DFT (r2SCAN) predicts that Ge₃O₈Si in P2/m, No. 10 (+2% biaxial strain in the (100) plane) has a me* of 0.29 m_e. DFT-PBEsol gives CdZnSe₂ (cadmium zinc selenide) in P4̄m2, No. 115 a compression modulus of 58 GPa. PBE+D4 predicts that GaInSSe in P3m1, No. 156 has a computed minimum vertical band gap of 0.670 eV. DFT-PBE predicts that Sr₃Ru₂SnO₉ (strontium ruthenium tin oxide) in Cmmm, No. 65 (+1.5% biaxial strain in the (001) plane, other dimensions held) has a magnetic moment per atom of 0.3 μ_B/atom. DFT (r2SCAN) predicts that GeRu₄Si₃ in R3, No. 146 (-4.5% biaxial strain in the (0001) plane) (remark: doubtful: the gap is so narrow that the bands may be crossed or inverted) has a computed minimum vertical band gap of 0.161 eV. DFT-PBEsol gives HgZnTe₂ (mercury zinc telluride) in P3m1, No. 156 (on the lattice of CdZnTe2) (remark: doubtful) a computed electronic band gap of 0.0 eV. PET-OMat-S (machine-learned potential) predicts that HfTa₃NbC₅ (hafnium tantalum niobium carbide) in Imm2, No. 44 (+1.5% biaxial strain in the (001) plane) has a strain-induced change in total energy of 8.942 meV per atom and a ⟨σ∥⟩ (tension positive) of 8.198 GPa. MACE-MPA-0 (machine-learned potential) gives PdFePtNi9 in P4mm a heat of formation of 0.0 eV per atom. MACE-MPA-0 (machine-learned potential) predicts that sudburyite (PdSb) in P63/mmc (+4.5% biaxial strain in the (10-10) plane, other dimensions held) has a strain-induced change in total energy of 48.80 meV per atom and a ⟨σ∥⟩ (tension positive) of 7.351 GPa. PET-OMAD-S (machine-learned potential) gives rock-salt MgS in Fm-3m (-2% biaxial strain in the (001) plane) a strain-induced change in total energy of 7.703 meV per atom and a ⟨σ∥⟩ (tension positive) of -3.749 GPa. DFT (r2SCAN) predicts that Li4AgBr5 in R-3m (on the lattice of Li4AgCl5) has a me* of 0.55 m_e. EAM (force field) predicts that L11 CuNi has an atomic volume of 11 Å3/atom. DFT (LDA) gives intermetallic AgCu₂Sn in Pmmn, No. 59 a DOS within ~0.2 eV of EF of 0.259 states/eV per atom. PBE0@PBE predicts that wurtzite BN has a computed minimum vertical band gap of 10.70 eV. In the lab, BN (hexagonal (layered), P63/mmc) shows a smallest direct gap of 6.42 eV (film, 300 K, photocurrent excitation spectroscopy). DFT-PBE gives LiPdGa2 in Fm-3m an atomic volume of 15 Å3/atom. Measurements on LiPdGa2 (Fm-3m) find a volume of 13.87 Å³/atom (diffraction). GFN1-xTB (tight binding) gives Mo₃S₆Se₂Ta in Pm, No. 6 (-2% biaxial strain in the (001) plane) a DOS within ~0.4 eV of EF of 0.272 states/eV per atom, a strain-induced change in total energy of 8.225 meV per atom and a ⟨σ∥⟩ (tension positive) of -3.728 GPa. DFT (LDA) gives HfTiS₄ (hafnium titanium sulfide) in P3̄m1, No. 164 (remark: doubtful: the gap is so narrow that the bands may be crossed or inverted) a computed electronic band gap of 0.0 eV. DFT (r2SCAN) gives AuCu3-type LaSn₃ a compression modulus of 60 GPa. When LaSn3 (Pm-3m) is measured, the bulk modulus is 51.5 GPa (295 K, from elastic constants of the neutron phonon dispersion). rev-vdW-DF2 predicts that Br₈LiSbSn₂ in P4mm, No. 99 has an atomic volume of 39 Å3/atom. PET-OMAD-S (machine-learned potential) gives HfTi3O8 in Immm an atomic volume of 11 Å3/atom. CHGNet 0.3.0 (machine-learned potential) gives CuAu-ordered GaInSb₂ a lowest zone-centre optic mode frequency (negative when imaginary) of 38.32 cm⁻¹. MACE-MPA-0 (machine-learned potential) predicts that intermetallic Ni₂AgIn in P6̄m2, No. 187 has a lowest zone-centre optic mode frequency (negative when imaginary) of 41.85 cm⁻¹. DFT-PBEsol predicts that GeHfO₈Si₂ in P1, No. 1 has a me* of 1.95 m_e. PBE+D3(BJ) gives intermetallic LiCu₂Al₂ in P4/nmm, No. 129 (remark: doubtful) a DOS within ~0.2 eV of EF of 0.406 states/eV per atom. DFT-PBEsol predicts that O₃Se₃W₂ in Cmm2, No. 35 has a density of 5.146 g/cm3, an average nearest-neighbor distance of 2.025 Å, a cell parameter a of 7.042 Å, a b of 9.348 Å, a c lattice constant of 6.398 Å and a mean radius of the first coordination shell around the selenium site of 2.450 Å. PET-MAD-S 1.6 (machine-learned potential) gives In₄GaScN₆ (indium gallium scandium nitride) in Cm, No. 8 a GH of 58.87 GPa, a Young's modulus E in the Hill approximation of 155.3 GPa, a Voigt-Reuss-Hill Poisson ratio ν_VRH of 0.319, a polycrystalline longitudinal sound velocity of 5.964 km s⁻¹, a polycrystalline shear wave velocity of 3.076 km s⁻¹ and a Debye temperature from elastic constants of 419.2 K. LAK predicts that MoPt2-type Pt₂V has a computed electronic band gap of 0.0 eV. DFT-PBEsol predicts that MgGa2GeN4 in Pmm2 has a cell parameter a of 3.184 Å, a b of 6.484 Å, a c lattice constant of 4.508 Å, a density of 5.217 g/cm3, an average nearest-neighbor distance of 1.886 Å and a minimum first-shell distance around N of 1.839 Å. GFN1-xTB (tight binding) predicts that CNTi₂ in P4/mmm, No. 123 (+2% uniaxial strain along [100]) has a strain-induced change in total energy of 3.916 meV per atom and a tension-positive uniaxial stress of 6.053 GPa. DFT (r2SCAN) predicts that a sheet of PbSe (+1.2% biaxial strain in its plane) has an EA of 3.0 eV. DFT-PBE predicts that 8H-CSi (+1.6% biaxial strain in the (0001) plane) has a directionally averaged hole effective mass (harmonic mean) of 0.499 m_e and a ⟨σ∥⟩ (tension positive) of 8.626 GPa. As measured, unstrained CSi (phase not stated) has a hole mass of 1 m_e. DFT-PBEsol predicts that L12 Fe3Al in Pm-3m has a lowest zone-centre optic mode frequency (negative when imaginary) of 231.8 cm⁻¹.